Crystal & Space group & Case & Method & Remark & Result & lab value \\
\hline
Al3 B1 N4 & P-43m & - & DD-RSH-CAM & - & calculated minimum direct band gap 5.569 eV & - \\
Cd1 Hg1 Mg2 S2 Se2 & Pmm2 & biaxial ε$_∥$ = +3%, (010) plane & r²SCAN+D3(BJ) & - & ε$_s$ 10 & - \\
Al2 Sr1 Zn2 & I4/mmm & - & PBEsol & - & bulk modulus K 63 GPa & - \\
Hf2N2Se & P-3m1 & - & PBEsol & - & frequency of the lowest Γ-point optical mode (negative values denote imaginary frequencies) 117.2 1/cm; average ε$_∞$ 9.833; average κ$_L$ at 300 K 16.32 W/(m·K); lattice thermal conductivity κ$_⊥$ (normal to c) at 300 K 20.32 W/(m·K); lattice thermal conductivity in the c direction at 300 K 8.322 W/(m·K); average lattice thermal conductivity of the isotopically pure crystal at 300 K 17.90 W/(m·K) & - \\
Na2LiAgAu2C6 & C2 & - & PBEsol & doubtful & hole effective mass m$_h$* harmonically averaged over directions 1.073 m_0 & - \\
Ge1 Si4 Sn3 & R3m & - & LDA & - & density of states within about 0.2 eV of the Fermi energy 0.194 states/eV per atom & - \\
cubic LaFeO3 & Pm-3m & - & r2SCAN & - & V/N 12 Å^3/atom & LaFeO3 (Pnma): volume = 12.14 Å³/atom (275 K, diffraction) \\
GaB2NSb2 & P3m1 & on the lattice of GaB2NAs2 & PBEsol+D4+SOC & - & density of states within about 0.2 eV of the Fermi energy 0.117 states/eV per atom & - \\
Br5 Ga1 Li4 & I4/m & - & TASK & - & calculated minimum direct band gap 3.884 eV & - \\
LaAuSb & P3m1 & - & r2SCAN & - & bulk resistivity × MFP, basal plane 23.56 10⁻¹⁶ Ω m²; ρλ along the c-axis 17.26 10⁻¹⁶ Ω m² & - \\
VWCN & Amm2 & on the lattice of NbWCN & HSE06 & - & calculated band gap 0.0 eV & - \\
Ga1 N2 Sc1 & P4/nmm & - & M06-SX & - & calculated band gap 1.8 eV & - \\
Al1 Au1 Nb1 & I4mm & - & r2SCAN & - & bulk resistivity × MFP, basal plane 10.24 10⁻¹⁶ Ω m²; ρλ along the c-axis 25.78 10⁻¹⁶ Ω m²; relative energy E$_{rel}$ (reference: P63/mmc structure) -10.19 meV atom⁻¹ & - \\
Al2 In3 P3 Sb2 & R3m & cell parameters taken from In$_3$Al$_2$As$_3$Sb$_2$ & PET-OMat-S (machine-learned potential) & - & frequency of the lowest Γ-point optical mode (negative values denote imaginary frequencies) 33.44 1/cm & - \\
Co2Al2SiGe & Imma & - & HISS & - & net magnetic moment μ 0.2 μ_B/atom & - \\
stannite Cu2ZnSiTe4 & I-42m & at 3 GPa & PET-OMat-S (machine-learned potential) & - & frequency of the lowest Γ-point optical mode (negative values denote imaginary frequencies) 47.35 1/cm & - \\